Computed values

Task: estimate the HSE result for GaZn$_{3}$ScO$_{6}$ (R3m).
Answer: volume 11.5 Å³ per atom

Experiment gives unstrained Al2Si4O11 (P-1) a volume of 13.02 Å³/atom (diffraction).
Q: What does HSE06+D3(BJ) give for pyrophyllite dehydroxylate (Al$_{2}$Si$_{4}$O$_{11}$) (+1.5% biaxial strain parallel to (001))?
A: The volume is 13.1 Å³ per atom.

Task: estimate the r²SCAN result for TiCu2Pt2 (I4/mmm).
Answer: volume 14.1 Å³ per atom

Task: estimate the PET-OMat-S (machine-learned potential) result for Hf2SiO (P63/mmc) (+0.5% biaxial strain in the (0001) plane).
Answer: volume 14.8 Å³ per atom

Q: What does HSE12s give for V6N (P-31m)?
A: The volume is 12.1 Å³ per atom.

Q: What does HSE give for Ga2SnTe4 (C2/m) (remark: doubtful: this method may have relaxed the cell to another structure than the given one)?
A: The volume is 33.9 Å³ per atom.

Task: estimate the HSE result for ordered Sn$_{0.5}$Ge$_{2.5}$N$_{4}$ (Pm).
Answer: volume 13.0 Å³ per atom

Task: estimate the BEEF-vdW result for ordered RuGe$_{0.25}$Si$_{0.75}$ (R3) (pressure: 4 GPa).
Answer: volume 13.4 Å³ per atom

Q: What does r²SCAN+SOC give for Ru$_{2}$ZrHfSb$_{2}$ (P$\bar{4}$m2)?
A: The volume is 20.8 Å³ per atom.

Task: estimate the HSE result for In$_{3}$HfLi$_{2}$ (P4/mmm).
Answer: volume 19.5 Å³ per atom

Q: What does PET-MAD-S 1.6 (machine-learned potential) give for Al$_{2}$Ga$_{4}$Sb$_{5}$As (C222)?
A: The volume is 22.7 Å³ per atom.

Q: What does PET-OMat-S (machine-learned potential) give for AgHg2BTe4 (I-4)?
A: The volume is 30.6 Å³ per atom.

Q: What does r²SCAN+SOC give for Sn5PbS2Se2Te2 (Amm2)?
A: The volume is 29.0 Å³ per atom.

In the lab, PtGe (Pnma) shows a volume of 16.14 Å³/atom (diffraction).
Task: estimate the GGA-PBEsol result for PtGe (P3m1).
Answer: volume 18.4 Å³ per atom

Task: estimate the HISS+SOC result for Ga$_{3}$AgLa$_{2}$ (P3m1).
Answer: volume 24.0 Å³ per atom

Experimentally, ZnGeN2 (Pna21) has a volume of 11.40 Å³/atom (diffraction).
Q: What does GGA-PBEsol give for orthorhombic ZnGeN$_{2}$ (Pna2$_{1}$)?
A: The volume is 11.3 Å³ per atom.

Task: estimate the GGA-PBEsol result for CSi$_{3}$ (C2/m).
Answer: volume 14.8 Å³ per atom

Task: estimate the GGA-PBEsol result for AuCaSrSb (F$\bar{4}$3m).
Answer: volume 27.3 Å³ per atom

Q: What does HISS give for Bi$_{2}$CuNi (P$\bar{3}$m1)?
A: The volume is 20.1 Å³ per atom.

Task: estimate the DFT-LDA result for Cu$_{3}$Mg (I4/mmm).
Answer: volume 12.3 Å³ per atom

Task: estimate the HSE result for Ti$_{2}$Sr$_{2}$Ba$_{2}$Te$_{7}$Se (P1).
Answer: volume 36.5 Å³ per atom

Task: estimate the r²SCAN result for YFe2SiP (I4mm).
Answer: volume 14.1 Å³ per atom

In the lab, YB2 (P6/mmm) shows a volume of 12.12 Å³/atom (diffraction).
Q: What does HSE give for YB$_{2}$ (Cmcm)?
A: The volume is 13.9 Å³ per atom.

Task: estimate the BEEF-vdW result for AlMg (P4/mmm).
Answer: volume 19.1 Å³ per atom